Calculations on Pd2CoNiSn8 [I4/mmm] with PET-OMat-S (machine-learned potential) yield a transverse speed of sound in a polycrystal of 1.413 km/s and an elastic Debye temperature of 169.9 K.
Calculations on a (101̄0)-oriented surface of Y₄AuCu₂Zn [R3̄m] (5.7 Å thick) with DFT-PBEsol yield a density of states within about 0.2 eV of the Fermi level of 0.832 states/eV per atom.
With hybrid DFT (HSE06), we obtain for a neutral native Sc interstitial in ScGe [Pnma] (32-atom supercell) a density of states within about 0.4 eV of the Fermi level of 0.402 states/eV per atom.
With r2SCAN+rVV10, we obtain for Pt at the Zn position in gahnite (ZnAl₂O₄) (1 in every 4 substituted) a net spin moment of the cell of 2 μB and a largest spin moment on one atom of 1.149 μB.
Calculations on a (1 1 0)-oriented surface of IrPtSi [F4̄3m] (11.9 Å thick) with DFT-PBEsol yield a surface energy of 2.31 J/m².
With DFT-PBEsol, we obtain for Hf₂TaAg [Ama2] a formation energy of 0.07 eV per atom.
Calculations on NbRu₂Al [P4/mmm] with MACE-MPA-0 (machine-learned potential) yield a volume of 14.9 Å³ per atom. When NbRu2Al (Fm-3m) is measured, the volume is 14.43 Å³/atom (diffraction).
Calculations on a (1 1 0)-oriented surface of Ni₃Sn₂Sb [Cmcm] (11.8 Å thick) with DFT-PBEsol yield a work function of 4.61 eV.
With DFT-PBEsol, we obtain for CuSn₂S₄ [Fd3̄m] a density of states within about 0.4 eV of the Fermi level of 0.372 states/eV per atom.
With DFT (r2SCAN), we obtain for a neutral N interstitial in Ac2NOCl [P3m1] (30-atom cell, from the pure elements) a formation energy of 1.68 eV.
With DFT (LDA), we obtain for a (0 1 0)-oriented surface of Cu₂GeTe₃ [Imm2] (6.3 Å thick) a density of states within about 0.2 eV of the Fermi level of 0.399 states/eV per atom.
With DFT (LDA), we obtain for a (1 0 0)-oriented surface of Sc₂Zn [I4/mmm] (6.5 Å thick) a density of states within about 0.2 eV of the Fermi level of 1.342 states/eV per atom.
With HISS+SOC, we obtain for a (101) thin film of RhAuIn₄ (t_film ≈ 7 Å, surface ∥ parent {111}_cubic, outermost In → Tl) (remark: doubtful) a work function of 4.12 eV.
Calculations on Au₄In₂SnSb [I4/mmm] with hybrid DFT (HSE06) yield a density of states within about 0.4 eV of the Fermi level of 0.354 states/eV per atom.
Calculations on Ti₃VC₂N₂ [C2/m] with DFT (r2SCAN) yield a lattice constant a of 9.951 Å, a lattice constant b of 3.004 Å, a lattice constant c of 5.187 Å, a density of 5.371 g/cm³, a mean distance to the nearest neighbour of 2.095 Å and a β of the conventional cell of 100.5 °.
With PET-OMat-S (machine-learned potential), we obtain for Ta3MoSi2 [Fmm2] a volume of 15.9 Å³ per atom.
Calculations on Br at the Te position (6-fold site) in GeAs₂Te₄ [R3̄m] (1 in every 16 substituted) with vdW-DF (remark: doubtful: it includes the strain energy of another functional's geometry) yield a substitution energy of -0.92 eV.
With hybrid DFT (HSE06), we obtain for Cl at the F position (5-fold site) in Fr₄TlF₅ [I4] (1 in every 15 substituted) a substitution energy of 1.67 eV.
With SevenNet-0 (machine-learned potential), we obtain for In substituting for Pt in Pt2Si [I4/mmm] (1 in 16) (remark: doubtful: it relaxed to a cell whose proportions differ from the given one's by over 8%) a substitution energy of 1.42 eV.
With hybrid DFT (HSE06), we obtain for Sc substituting for Pt (site 2 of 3) in PtS [P42/m] (1 in 16) a calculated widest gap near the Fermi level of 1.071 eV and a calculated gap between filled and empty levels of 0.000 eV. Experimentally, PtS (tetragonal, B17, P42/mmc) has a band gap of 0.64 eV (polycrystal, thermal gap, p-type).
With HISS, we obtain for PbSnSe₂ [R3m] a calculated smallest direct gap of 1.178 eV.
Calculations on the (010) surface of CaBiS2Br [C2/m] (6.0 Å film) with DFT-PBEsol yield an ionization potential of 5.34 eV.
With DFT-PBEsol, we obtain for Hf at the Ta position (15-fold site) in Ta₃GaC [Cmcm] (1 in every 18 substituted) a density of states within about 0.4 eV of the Fermi level of 0.386 states/eV per atom.
Calculations on a (112̄0)-oriented surface of Ti₃VC₂P₂ [P3m1] (6.2 Å thick) with WC yield a work function of 4.05 eV.
With hybrid DFT (HSE06), we obtain for Br at the S position (4-fold site) in V₃S₄ [P6₃/m] (Br doping level: 6.25%) a density of states within about 0.4 eV of the Fermi level of 0.175 states/eV per atom.
Calculations on K₂TlAgH₄ [Imm2] with PET-MAD-S 1.6 (machine-learned potential) (remark: doubtful: the cell and its end members may not have kept one structure) yield an energy of mixing from Tl3AgH4 and K3AgH4 in the Imm2 structure of -116.3 meV/atom.
Calculations on Te at the Br position in a sheet of ScBr₃ (1 in every 24 substituted) with hybrid DFT (HSE06) (remark: doubtful: it includes the strain energy of another functional's geometry) yield a substitution energy of 2.52 eV.
Calculations on Hf₂Zr₂Ti₃N₇ [R3m] with PET-OMat-S (machine-learned potential) yield a bulk modulus of 248 GPa.
With hybrid DFT (HSE06), we obtain for Fr₂Na₃Br₅ [C2/m] a lattice constant a of 16.29 Å, a lattice constant b of 4.741 Å, a lattice constant c of 11.61 Å, a density of 4.115 g/cm³, a mean distance to the nearest neighbour of 3.087 Å and a β of the conventional cell of 124.6 °.
With WC, we obtain for a (110) thin film of Sr₃MgIn₂ (~9 Å thick, outermost In replaced by Sn) a work function of 2.51 eV.
Calculations on a (0 1 0)-oriented surface of Cr₂O₃ [Immm] (3.9 Å thick) with SOGGA (remark: not the ground state) yield a net magnetic moment of 1.20 μB per atom.
Calculations on a (0 1 0)-oriented surface of TiMo₃ [P2₁/m] (4.4 Å thick) with EAM (force field) yield a surface energy of 1.93 J/m².